DFT results

| crystal | symmetry | system | method | calculated band gap E$_g$ [eV] | measured |
|---|---|---|---|---|---|
| silver iodide | No. 216 | - | HSE06 | 2.50 | band gap = 2.8 eV (zincblende) |
| Ta$_2$FeRu$_3$Al$_2$ | No. 115 | - | HSE06 | 0.77 | - |
| Nb$_2$SeS$_5$ | No. 2 | - | HSE06 | 1.07 | - |
| Mg$_5$SeS$_4$ | No. 166 | - | HSE06 | 3.55 | - |
| EuW$_{18}$S$_{35}$ | No. 156 | - | HSE06 | 0.65 | - |
| Cd$_{14}$GeTe$_{16}$ | No. 111 | - | HSE06 | 1.53 | - |
| Ba8Sr7Hg(O2)16 | P1 | - | r²SCAN | 2.08 | - |
| lead(II) oxide | No. 57 | - | HSE06 | 3.20 | band gap = 2.5 eV (orthorhombic beta) |
| LiPtZn2 | F-43m | - | r2SCAN+rVV10 | 0.00 | - |
| BaSnSb$_2$ | No. 140 | - | HSE06 with spin-orbit coupling | 0.00 | - |
| Zn2PdRe2TeO14 | P-31c | - | HSE06 | 3.56 | - |
| Na$_2$HfGeO$_5$ | No. 36 | start: r²SCAN | GW (G₀W₀@r2SCAN) | 5.97 | - |